Experiment gives NiTi (B2, Pm-3m) at ambient pressure a bulk modulus of 140 GPa. With DFT (PBEsol), we obtain for B2 NiTi (Pm-3m) (at p = 16 GPa) a bulk modulus B of 239 GPa.

With DFT (r2SCAN), we obtain for Al2 Ni3 Pd1 Ti2 (P3m1) a ΔE_f of -0.59 eV/atom.

With hybrid DFT (HSE06), we obtain for CsRbCdFeH6 (P3m1) (on the lattice of CsRbMgFeH6) a conduction-band effective mass of 1.09 m_e.

In the lab, unstrained FePt3 (Pm-3m) shows a volume of 14.42 Å³/atom (diffraction). With DFT-LDA, we obtain for L12 FePt3 (Pm-3m) (+1.6% biaxial strain in the (001) plane) (remark: not the ground state) a cell volume per atom of 14.1 Å³ per atom.